| Compound | Symmetry | Case | Method | Remark | Result | measured |
|---|---|---|---|---|---|---|
| AgAlGeS₄ | I-4, #82 | T = 300 K | r2SCAN meta-GGA | - | 50% thermal conductivity accumulation frequency at 100 nm grain size 42 cm-1; 90% thermal conductivity accumulation frequency at 100 nm grain size 118 cm-1 | - |
| Sr₄Mn₃O₁₀ | Cmce, #64 | - | r²SCAN+U and HSE06 | - | electronic dielectric constant 4.54; lattice contribution to the permittivity ε_latt 15.8; RI 2.13; birefringence 0.146; R (below Eg) 0.130; αel 27.6 Å³ per formula unit | - |
| Ag2FeInO4 | P-3m1 | at 600 K | r²SCAN+U | - | median free path of the heat carriers 23 nm; thermal-conductivity-weighted median phonon group velocity 3.1 km s⁻¹; median heat-carrier lifetime 6.8 ps | - |
| Pt2SnSe6 | C2/m | - | r²SCAN+rVV10 and r²SCAN | - | band center of the strongest IR absorption 160 cm-1; intensity of the strongest IR band 212 km/mol; infrared intensity sum 970 km/mol; maximum polar LO phonon wavenumber 238 cm-1 | - |
| PrTeCl | P4/nmm, #129 | T = 300 K | r²SCAN+rVV10 | - | force from third-order IFCs as % of that from second-order IFCs at classical thermal displacements 16; Γ_4ph as a percentage of Γ_total for heat-carrying phonons 8; percentage of lattice thermal conductivity from wave-like tunnelling 3 | - |
| Mg₂V₃O₈ | C2/m, #12 | - | r²SCAN+U | - | Mg root mean square displacement (1D RMSD) at 298 K 0.083 angstrom; V root mean square displacement (1D RMSD) at 298 K 0.070 angstrom; O root mean square displacement (1D RMSD) at 298 K 0.078 angstrom | - |
| AgMg₂InSe₄ | I-42m, #121 | T = 300 K | r²SCAN+rVV10 | - | grain-interior phonon thermal conductivity parallel to a at 100 nm grain size 1.4 W m-1 K-1; single-grain lattice thermal conductivity κl (b axis, 100 nm grain) 1.4 W m-1 K-1; c-axis lattice thermal conductivity of a single 100 nm grain 1.1 W m-1 K-1 | - |
| Rb3MgH5 | I4/mcm | - | HSE06 hybrid DFT | - | electronic dielectric constant 2.71; RI 1.65; birefringence 0.009; R (below Eg) 0.060; αel 16.6 Å³ per formula unit | - |
| La3PtO7 | Cmcm | - | r2SCAN meta-GGA | - | RMS atomic displacement (O, a axis, 298 K) 0.100 angstrom; r.m.s. amplitude of vibration of oxygen parallel to the b axis at 298 K 0.114 angstrom; rms thermal displacement of O atoms parallel to c at 298 K 0.084 angstrom | - |
| ThTi2O6 | C2/c | - | r2SCAN meta-GGA | without LO-TO splitting | highest-frequency Γ mode without LO–TO splitting 733 cm-1 | ThTi2O6 (brannerite (monoclinic), C2/m): highest zone-centre phonon 765 cm⁻¹ (ceramic, Raman spectroscopy) |
| tavorite-type lithium cobalt fluorosulfate | - | - | r²SCAN+U and HSE06 | - | static dielectric constant ε0 7 | - |
| monoclinic lanthanum monosilicate | - | O 1s core level | HSE06 hybrid DFT | - | core-level-to-VBM binding energy difference 526.74 eV | - |
| CaCl₂·2H₂O | Pbcn, #60 | hole transport | r²SCAN+SOC | - | Seebeck coefficient (1e+18 cm⁻³ doping, 600 K) 819 μV/K; Seebeck coefficient (1e+19 cm⁻³ doping, 600 K) 620 μV/K; Seebeck coefficient (1e+20 cm⁻³ doping, 600 K) 422 μV/K; Seebeck coefficient (1e+21 cm⁻³ doping, 600 K) 220 μV/K | - |
| ErCuPb | P63mc | - | HSE06 hybrid DFT | - | electrical conductivity per relaxation time σ/τ of the undoped material at 300 K 110 ×10¹⁸ per Ω m s; electrical conductivity per relaxation time σ/τ of the undoped material at 600 K 110 ×10¹⁸ per Ω m s; electrical conductivity per relaxation time σ/τ of the undoped material at 900 K 110 ×10¹⁸ per Ω m s | - |
| AgZnCr₄Se₈ | F-43m, #216 | T = 600 K | r2SCAN meta-GGA | - | median free path of the heat carriers 56 nm; thermal-conductivity-weighted median phonon group velocity 2.0 km s⁻¹; median heat-carrier lifetime 18 ps | - |
| Ba₃SrRu₂O₉ | P-3m1, #164 | - | r2SCAN meta-GGA | - | mean phonon frequency ⟨ω⟩ for Ba atoms 91 cm-1; mean phonon frequency ⟨ω⟩ for Sr atoms 183 cm-1; mean phonon frequency ⟨ω⟩ for Ru atoms 260 cm-1; mean phonon frequency ⟨ω⟩ for O atoms 377 cm-1 | - |
| InTaO3 | C2/m | - | r2SCAN meta-GGA | - | static dielectric constant ε0 41 | - |
| Ag₂PtF₆ | R-3, #148 | - | r²SCAN+rVV10 | - | mean on-site interatomic force constant (IFC) for Ag 53 N/m; mean on-site interatomic force constant (IFC) for Pt 848 N/m; mean on-site interatomic force constant (IFC) for F 148 N/m | - |
| BaCu2V2O8 | I-42d | at 300 K | r2SCAN meta-GGA | - | lattice heat conductivity 1.8 W m-1 K-1; isotope-pure lattice thermal conductivity (LTC) 1.8 W m-1 K-1; lattice thermal conductivity including grain-boundary scattering (100 nm grains) 1.5 W m-1 K-1; lattice thermal diffusivity αL 0.73 mm²/s; ρc_v 2.46 MJ/(m³ K); specific-heat-weighted anharmonic phonon linewidth in percent of frequency 2.5 | - |
| LaSn | Cmcm, #63 | - | PBEsol+SOC | - | intrinsic resistivity at 300 K 52 μΩ·cm | - |
| Ba₂MgReN₄ | P2₁/m, #11 | T = 300 K | r2SCAN meta-GGA | - | median free path of the heat carriers 52 nm; thermal-conductivity-weighted median phonon group velocity 2.4 km s⁻¹; median heat-carrier lifetime 18 ps | - |
| Rb2PbCr2O8 | R-3m | - | r2SCAN meta-GGA | - | E_form -2.0 eV per atom | - |
| LiNdTi₂O₆ | Pmc2₁, #26 | - | r2SCAN meta-GGA | - | Li root mean square displacement (1D RMSD) at 298 K 0.125 angstrom; Nd root mean square displacement (1D RMSD) at 298 K 0.065 angstrom; Ti root mean square displacement (1D RMSD) at 298 K 0.063 angstrom; O root mean square displacement (1D RMSD) at 298 K 0.077 angstrom | - |
| ordered GeTe₀.₅Se₀.₅ | R3m, #160 | electrons in the conduction band | HSE06+SOC | - | Seebeck coefficient (1e+18 cm⁻³ doping, 900 K) -113 μV/K; Seebeck coefficient (1e+19 cm⁻³ doping, 900 K) -202 μV/K; Seebeck coefficient (1e+20 cm⁻³ doping, 900 K) -225 μV/K; Seebeck coefficient (1e+21 cm⁻³ doping, 900 K) -89 μV/K | - |